DFT results

DFT-PBEsol run on Cs2HgSn3Se8 (P212121) finished: volume = 33 Å³ per atom [experimental value: volume 33.20 Å³/atom (293 K, diffraction)]
PBE+D3 run on akimotoite (magnesium metasilicate) finished: volume = 9 Å³ per atom [experimental value: volume 8.75 Å³/atom (diffraction)]
r2SCAN, at 300 K with vibrations run on karrooite (magnesium dititanate) (Cmcm, orthorhombic) finished: volume = 11 Å³ per atom [experimental value: volume 11.37 Å³/atom (diffraction)]
DFT-HSE06 run on rock-salt AgF (Fm-3m) finished: volume = 16 Å³ per atom [experimental value: volume 14.89 Å³/atom (diffraction)]
DFT-PBE run on Cs2CuNbSe4 (Fddd, orthorhombic) finished: volume = 36 Å³ per atom [experimental value: volume 33.39 Å³/atom (293 K, diffraction)]
DFT-r2SCAN run on In2Te3 (indium sesquitelluride) (Imm2, orthorhombic) finished: volume = 37 Å³ per atom [experimental value: In2Te3 (F-43m): volume 35.18 Å³/atom (diffraction)]
PBE+U run on Cr2O3 (chromium sesquioxide) (R-3c, rhombohedral) finished: volume = 10 Å³ per atom [experimental value: volume 9.62 Å³/atom (diffraction)]
r2SCAN0 run on wolframite InTaO4 (P2/c) finished: volume = 12 Å³ per atom [experimental value: volume 11.98 Å³/atom (diffraction)]
DFT-r2SCAN run on 3C-carborundum finished: volume = 10 Å³ per atom [experimental value: volume 10.35 Å³/atom (diffraction)]
PBE+D3 run on FeSi-type manganese silicide finished: volume = 11 Å³ per atom [experimental value: volume 11.84 Å³/atom (diffraction)]
rev-vdW-DF2 run on LaRu4Sb12 (Im-3, cubic) finished: volume = 24 Å³ per atom
revPBE+D3 run on LiYbW2O8 (P2/c, monoclinic) finished: volume = 12 Å³ per atom [experimental value: volume 11.82 Å³/atom (diffraction)]